First-principles data

YSc2In2N5 (I4/mmm) by PBEsol -> Debye temperature ΘD from the average sound velocity 615.8 K
KIn2Cu3P2 (R-3m), on the lattice of KNa2Cu3P2 by PBEsol (remark: without LO-TO splitting) -> highest phonon wavenumber at q = 0 (without LO–TO splitting) 334 1/cm
monoclinic Ga3AlAsN3 (Pm) by HSE06 -> heat of formation -0.36 eV/atom
monoclinic Ca2ZrTiO6 (C2/m) by AM05 (remark: doubtful: it includes the strain energy of another functional's geometry) -> heat of formation -3.31 eV/atom
Ba2SrGa3 (P-1) by PBEsol -> heat of formation -0.41 eV/atom
orthorhombic HfZr3C2N2 (Pmmm) by HSE06 (remark: doubtful: it includes the strain energy of another functional's geometry) -> heat of formation -1.49 eV/atom
In4NAs3 (P3m1) by r2SCAN+SOC -> volume per atom 25.0 Å^3/atom
orthorhombic BaSrCdSb2 (Cmc21) by PBEsol -> volume per atom 34.1 Å^3/atom
rhombohedral YSnN2 (R-3m) by HSE06 -> density of electronic states g(E) within roughly 0.2 eV on either side of the Fermi level 0.701 states/eV per atom, ⟨vF⟩ 2.926 10⁵ m/s, VRH shear modulus G 68.62 GPa, Hill-averaged Young's modulus 177.6 GPa, C11 241.4 GPa, C12 72.34 GPa
hexagonal BaCu (P63/mmc) by optB88-vdW -> volume per atom 34.1 Å^3/atom
trigonal VWS3Se (P3m1) by HSE06+D3(BJ) -> lowest optical phonon frequency at Γ (imaginary shown as negative) 35.87 1/cm
Nb4Cu3 (P6/mmm) by r2SCAN+rVV10 -> computed E_gap 0.00 eV
ScYN2 (P4mm) by HSE06 -> computed minimum vertical band gap 0.995 eV
PbNb2O6 (C2/m) by MACE-MPA-0 (machine-learned potential) -> volume per atom 15.6 Å^3/atom [experimental value: PbNb2O6 (R3m): volume 13.62 Å³/atom (diffraction)]
tetragonal TiPtAuCu (I-4m2) by HSE06 -> computed E_gap 0.00 eV
CrRe3Fe2Al2 (Fmmm) by r2SCAN -> density of electronic states g(E) within roughly 0.4 eV on either side of the Fermi level 0.740 states/eV per atom, VRH shear modulus G 133.2 GPa, Hill-averaged Young's modulus 343.8 GPa, largest normal-mode wavenumber at the simulation cell's Brillouin-zone center 429.3 1/cm, isotropic Poisson ratio (VRH) 0.290, longitudinal sound speed in the polycrystalline material 6.015 km s⁻¹
hexagonal KAlSi (P63/mmc) by PBEsol -> C13 5.63 GPa, C33 40.74 GPa, C44 13.18 GPa, isotropic Poisson ratio (VRH) 0.215, longitudinal sound speed in the polycrystalline material 5.966 km s⁻¹, S-wave velocity of the polycrystalline material 3.594 km s⁻¹
alpha-GeTe (R3m) by PET-OMAD-S (machine-learned potential) -> volume per atom 26.1 Å^3/atom [experimental value: GeTe (Fm-3m): volume 26.81 Å³/atom (diffraction)]
TaNbW2C2 (Pm) by r2SCAN -> density of electronic states g(E) within roughly 0.2 eV on either side of the Fermi level 0.380 states/eV per atom, direction-averaged Drude plasma frequency 5.577 eV, direction-averaged resistivity scaling figure of merit (ρ0λ) 10.79 10⁻¹⁶ Ω m²
rock-salt SnSe (Fm-3m), -4.5% uniaxial strain along [111] by LDA -> lowest optical phonon frequency at Γ (imaginary shown as negative) 38.00 1/cm
trigonal ZrNbMo4 (P-3m1) by HSE06 -> heat of formation 0.02 eV/atom
Ba2LuPO6 (Fm-3m) by PBEsol -> volume per atom 12.4 Å^3/atom
CdIn2GeSbAs3 (Cm), -1.5% uniaxial strain along [010] by r2SCAN -> maximum distance from Sb to its first-shell neighbors 2.805 Å, mean transverse strain ε_trans 0.449 %
YPbGe (Pm) by r2SCAN -> largest normal-mode wavenumber at the simulation cell's Brillouin-zone center 188.3 1/cm, mixing energy relative to YGe2 and YPb2 in the Cmcm structure 74.60 meV per atom
Mg4ZnS3Se2 (R3m) by HSE06 -> computed E_gap 3.27 eV
rhombohedral In2Al3P4Sb (R3m), biaxially strained by +2% in the (11-20) plane by r2SCAN -> volume per atom 24.9 Å^3/atom
Ag2Zn2AlGaSe6 (P1) by r2SCAN+D4 -> heat of formation -0.68 eV/atom
tetragonal MgLa2N2 (I4/mmm) by HSE06 (remark: doubtful: it includes the strain energy of another functional's geometry) -> heat of formation -1.04 eV/atom
orthorhombic BaSr2CaSe4 (Cmmm), biaxially strained by +0.75% in the (010) plane by PBEsol -> lowest optical phonon frequency at Γ (imaginary shown as negative) 62.52 1/cm, orientationally averaged electronic relative permittivity εr,∞ 5.553, orientationally averaged refractive index in the long-wavelength limit 2.356
monoclinic Cd3PI3 (Pm) by r2SCAN -> computed E_gap 1.82 eV
Ca2MnO3 (P-3m1) by PBEsol -> VRH shear modulus G 55.37 GPa, Hill-averaged Young's modulus 145.4 GPa, C11 215.7 GPa, C12 101.9 GPa, C13 77.72 GPa, C33 223.1 GPa
tetragonal SrRh2B2N (I4/mmm), 2.5 GPa by LDA -> volume per atom 12.0 Å^3/atom